Calculated properties

Calculations on an ultrathin sheet of InGaSe2 with hybrid DFT (HSE06) yield a theoretical Eg of 2.28 eV.
Calculations on Sc2CS (P3m1) with DFT-PBEsol yield a volume per atom of 19.5 A^3/atom.
Calculations on RhCoPt2 (C2/m) (+1% uniaxial strain along [001]) with DFT-PBEsol yield a distance from platinum to the furthest atom in its first coordination sphere of 2.734 angstrom and an average strain perpendicular to the loading direction of -0.287 %.
Calculations on zinc(II) oxide with DFT-PBE yield a theoretical Eg of 0.74 eV. Experiment gives ZnO (P63mc) a band gap of 3.2 eV (wurtzite).
Calculations on AuAgAl (R3m) with DFT-PBEsol yield a volume per atom of 16.4 A^3/atom.
With optB88-vdW, we obtain for cubic BaTiO3 (Pm-3m) a bulk modulus K of 169 GPa. Experiment gives BaTiO3 (Pm-3m) a bulk modulus of 200 GPa (cubic perovskite).
With DFT (LDA), we obtain for V3Co2NiSi3 (P3m1) (remark: doubtful: it includes the strain energy of another functional's geometry) a heat of formation of -0.29 eV/atom.
Calculations on W2Se3Te (P-3m1) with DFT (LDA) yield a hole effective mass (harmonic mean over directions) of 0.938 m_e.
With DFT (r2SCAN), we obtain for cubic perovskite potassium trifluorozincate (-2.25% uniaxial strain parallel to [001]) a volume per atom of 13.2 A^3/atom. Experiment gives unstrained KZnF3 (Pm-3m) a volume of 13.29 Å³/atom (diffraction).
Calculations on Cu3AsSe3 (R3c) with DFT (r2SCAN) yield a theoretical Eg of 0.50 eV.
Calculations on Ruddlesden–Popper bilayer strontium ruthenate (I4/mmm) with hybrid DFT (HSE06) yield a magnetization M of 0.33 μB per atom.
With MACE-MPA-0 (machine-learned potential), we obtain for Si3GeSn2 (Imm2) a lowest zone-center optical phonon frequency (negative if imaginary) of 51.76 cm⁻¹.